Calculated properties

PBEsol gives substitutional Sb on the Si site in iridium nickel gallium silicide (Ir2Ni4GaSi) [P-4m2, no. 115] (1 of 4 replaced) a unit cell dimension a of 3.759 Å, a c-axis length of 6.866 Å, an average distance from the impurity site to the 12 nearest atoms of 2.623 Å and a lattice volume change on a per-atom basis of 2.054 %.
r2SCAN+D3(BJ) predicts that AuSb2F12 [P-1, no. 2] has a unit cell dimension a of 5.048 Å, a lattice parameter b of 5.316 Å, a c-axis length of 8.521 Å, a density of 5.258 g cm⁻³, a mean nearest-neighbour distance of 1.916 Å and a mean interatomic distance between antimony and its 6 nearest neighbouring atoms of 1.909 Å. As measured, it has a = 5.3, b = 5.438, c = 8.768 Å (on the paper's own axes).
r2SCAN gives magnesium zinc oxide (Mg4Zn3O7) [R3, no. 146] a unit cell dimension a of 7.917 Å and a c-axis length of 7.328 Å.
r2SCAN predicts that magnesium vanadium oxide (Mg2VO4) [Fd-3m, no. 227] has a unit cell dimension a of 8.327 Å. In experiments on it, a = 8.403 Å (spinel).